{"formula": "Mn3FeNi2", "sg": "P4/mmm", "xc": "OFR2", "theoretical electronic band gap [eV]": 0.0}
{"formula": "beta-CuCNS", "sg": "R3m", "xc": "HSE06", "theoretical electronic band gap [eV]": 3.5, "measured": "band gap = 3.6 eV (beta, hexagonal (rhombohedral), powder, UV-visible absorption)"}
{"formula": "CaInZnSi2", "sg": "I-4m2", "xc": "PBEsol", "theoretical electronic band gap [eV]": 0.0}
{"formula": "stannite-type Cu2MnSnS4", "xc": "r2SCAN", "theoretical electronic band gap [eV]": 0.0, "measured": "band gap = 1.59 eV (stannite, direct)"}
{"formula": "Nb4W2CoPt", "sg": "R-3m", "xc": "HSE06", "theoretical electronic band gap [eV]": 0.0}
{"formula": "Sn7Si2C3", "sg": "Cm", "xc": "PBEsol", "theoretical electronic band gap [eV]": 0.0}
{"formula": "SrCuTe2", "sg": "Cmcm", "xc": "HSE06", "theoretical electronic band gap [eV]": 0.0}
{"formula": "α-GeSe", "sg": "Pnma", "case": "at 2 GPa", "xc": "HSE12", "theoretical electronic band gap [eV]": 1.4, "measured": "GeSe (Pnma) at ambient pressure: band gap = 1.13 eV (single crystal, room-temperature absorption)"}